DFT results

Compound & Symmetry & Case & Functional & Volume [Å³ per atom] & measured \\
\hline
tetragonal RbTl$_{2}$In$_{2}$ & I4/mmm, no. 139 & - & r2SCAN+rVV10 & 32.3 & - \\
hexagonal Al$_{3}$BC & P6$_{3}$/mmc, no. 194 & - & HSE06 & 12.1 & - \\
tetragonal AgZn$_{2}$AlSe$_{4}$ & I-42m, no. 121 & - & r2SCAN & 23.6 & - \\
Ti6Re5Ir & Immm & - & r2SCAN & 14.9 & - \\
monoclinic Tl$_{2}$Hg$_{3}$Te$_{4}$ & C2/c, no. 15 & - & r2SCANh & 34.1 & volume 31.42 Å³/atom (293 K, diffraction) \\
NiGa7Al24N32 & Cm & - & r2SCAN & 10.6 & - \\
TaON & I41md & - & r2SCAN & 13.1 & TaON (P21/c): volume 10.76 Å³/atom (diffraction) \\
hexagonal La$_{5}$Ir$_{19}$P$_{12}$ & P-62m, no. 189 & - & r2SCAN & 15.8 & - \\
tetragonal CaBeO$_{2}$ & I-42d, no. 122 & - & r2SCAN & 10.1 & - \\
rhombohedral Co$_{4}$Ga$_{3}$Pb & R-3m, no. 166 & - & r2SCAN & 13.4 & - \\
trigonal K$_{4}$Hf$_{5}$O$_{12}$ & P-3m1, no. 164 & - & r2SCAN & 14.3 & - \\
Zn2AlO2N & Cmc21 & - & r2SCAN & 11.3 & - \\
orthorhombic SrTa$_{2}$O$_{6}$ & Pnma, no. 62 & - & HSE06 & 13.2 & volume 13.12 Å³/atom (diffraction) \\
monoclinic Cs$_{2}$Pb$_{2}$Te$_{3}$ & C2/c, no. 15 & - & r2SCAN+rVV10 & 42.6 & - \\
tetragonal UCoAs$_{2}$ & P4/nmm, no. 129 & - & r2SCAN & 18.1 & volume 17.95 Å³/atom (diffraction) \\
orthorhombic CsIOF$_{4}$ & Pnma, no. 62 & - & r2SCAN & 20.5 & volume 20.71 Å³/atom (diffraction) \\
hexagonal Hf$_{5}$Ga$_{3}$ & P6$_{3}$/mcm, no. 193 & - & r2SCAN & 19.4 & volume 19.48 Å³/atom (diffraction) \\
monoclinic V & C2/m, no. 12 & NM calculation & r2SCAN & 38.7 & V (Im-3m): volume 13.86 Å³/atom (diffraction) \\
monoclinic La$_{2}$Ni$_{2}$Si$_{2}$C & C2/m, no. 12 & - & r2SCAN & 18.3 & - \\
Al2WO6 & P42/mnm & - & r2SCAN+rVV10 & 9.6 & - \\
TaNiB & P-62m & - & r2SCAN & 10.9 & - \\
orthorhombic SnIrO$_{4}$ & Cmmm, no. 65 & - & r2SCAN & 11.5 & - \\
tetragonal Ni$_{12}$SiAs$_{3}$ & P4/mmm, no. 123 & - & r2SCAN & 11.0 & - \\
orthorhombic BaIn$_{2}$Te$_{2}$Se$_{2}$ & Cccm, no. 66 & - & r2SCAN & 35.8 & - \\